DFT results

Crystal & Symmetry & Case & Functional & Remark & Computed band gap [eV] & expt. \\
\hline
ordered Cs0.5Rb0.5O & Aem2 & ordered, space group C2, 50% unlike pairs & DFT-LDA & - & 2.1 & - \\
ordered Sn0.5Si2.5N4 & F-43m & - & HSE06 hybrid DFT & - & 4.7 & - \\
TaNbB3 & Amm2 & +1% uniaxial strain along [010] & TM & - & 0.0 & - \\
chalcopyrite AgAlS2 & I-42d & - & B1WC & - & 3.0 & band gap 3.19 eV (the energy of the direct band-edge exciton, at 300 K, by thermoreflectance spectroscopy, on a single crystal) \\
Ag2ZnCl4 & Aem2 & - & CAM-B3LYP & - & 6.1 & - \\
HfS4Se & P2/m & - & HSE06+D3 & - & 1.5 & - \\
Rh2ScTe2Yb & P-4m2 & ε_biax = +1% in the (001) plane, all other strains zero & HSE06 hybrid DFT & 4f levels left out & 0.0 & - \\
CrB-type VB & Cmcm & -4.5% uniaxial strain along [010] & r²SCAN+rVV10 & - & 0.0 & unstrained VB (Cmcm): band gap 0 eV (metallic, no gap) \\
Mo3Nb4V2 & P-3m1 & under biaxial strain of +2% in the (0001) plane & r²SCAN+rVV10 & - & 0.0 & - \\
Sb2Te3 & P-3m1 & +2% strain applied along the [1-100] axis & M05-2X & doubtful & 2.4 & unstrained Sb2Te3 (R-3m): band gap 0.3 eV (300 K) \\
AsCoS & Pmn21 & - & OFR2 & - & 0.0 & AsCoS (cobaltite, Pca21): band gap 0.5 eV \\
Cu2MnPt & P4/mmm & under 2.5 GPa pressure & HSE06 hybrid DFT & - & 0.0 & - \\